First-principles data

## MnPtGe (No. 187), (11-20)-oriented surface, 10.6 Å thick film
MS-B86bl results
magnetic moment: 1.3 μB per atom

## Co2Pt (Pnma)
mBEEF results
magnetic moment: 1.4 μB per atom

## hcp nickel
WC results
magnetic moment: 0.6 μB per atom
measured: Ni (fcc, Fm-3m): saturation moment per atom = 0.6 μB

## Fe3Sn (No. 221)
DFT (LDA) results
magnetic moment: 1.6 μB per atom
measured: Fe3Sn (P63/mmc): net moment = 1.7 μB/atom (at 2 K, by SQUID magnetometry, on a single crystal)

## Ir2CoZn (No. 160), (11-20)-oriented surface, 5.4 Å thick film
DFT-HSE06 results
magnetic moment: 0.8 μB per atom

## Ti2VO6 (No. 58), (001)-oriented surface, 12.4 Å thick film
DFT-HSE06 results
magnetic moment: 0.1 μB per atom

## dimanganese arsenide (Mn2As) (No. 216)
PBEsol+SOC results
remark: doubtful
magnetic moment: 0.3 μB per atom

## tetrataenite (FeNi), (110)-oriented surface, 7.0 Å thick film
DFT-r2SCAN results
magnetic moment: 1.8 μB per atom

## Sc2Co2Zn, (100)-oriented film, slab thickness of about 10 Å, indexed in the ordered cell, Co atoms nearest the surface replaced with Fe
DFT-PBEsol results
magnetic moment: 0.2 μB per atom

## FeIr3Zn2 (No. 65), (010)-oriented surface, 19.0 Å thick film
DFT-HSE06 results
magnetic moment: 0.7 μB per atom

## Co4Cu (No. 166), (10-11)-oriented surface, 6.4 Å thick film
DFT-r2SCAN results
magnetic moment: 1.5 μB per atom

## Ba2NiB2O6 (No. 12), (010)-oriented surface, 7.9 Å thick film
rMS-RPBEl results
magnetic moment: 0.2 μB per atom